Q: What does DFT-PBE give for layered lithium nickel oxide (space group No. 166) (biaxially strained by +2.4% in the (0001) plane)?
A: The net magnetization is 0.2 Bohr magnetons per atom.

Task: estimate the DFT-PBEsol result for NaTi2CAs (space group No. 99).
Answer: average volume per atom 19 Å^3/atom

Q: What does DFT-PBEsol give for ScTiN2 (space group No. 123) (P4/mmm ordered phase, 22% dissimilar pairs)?
A: The D(E) averaged from about 0.4 eV below to about 0.4 eV above EF is 0.271 states/eV per atom.

Task: estimate the PET-OMAD-S (machine-learned potential) result for AuCu2 (space group P-3m1).
Answer: lowest optical phonon frequency at Γ (imaginary shown as negative) 73.78 cm-1

Q: What does SevenNet-l3i5 (machine-learned potential) give for Y3GaAl4O12 (space group R3)?
A: The second-order elastic constant C44 is 83.33 GPa, the Poisson's ratio (Voigt–Reuss–Hill average) is 0.271, the vL (polycrystal) is 7.355 km/s, the transverse wave speed cT in a polycrystalline solid is 4.123 km/s and the elastic Debye temperature θD is 627.2 K.

Q: What does SevenNet-l3i5 (machine-learned potential) give for Ca6MgTl (space group No. 166)?
A: The ΔEf is -0.1 eV atom⁻¹.

Q: What does GW (G₀W₀@LDA) give for CaF2 (calcium fluoride) (space group No. 225) (with the lattice vectors of CdF2)?
A: The calculated bandgap is 10.8 eV.
In experiments on unstrained CaF2 (Fm-3m), the band gap is 12.0 eV.

Task: estimate the DFT-PBEsol result for HfTi2N3 (space group No. 139) (biaxially strained by -1.2% in the (100) plane).
Answer: lattice constant c 12.83 angstrom, calculated density 8.789 g/cm^3, average nearest-neighbor distance ⟨dNN⟩ 2.075 angstrom, minimum first-shell distance around Ti 2.033 angstrom, maximum first-shell bond length around titanium 2.222 angstrom and strain perpendicular to the (100) plane 0.808 %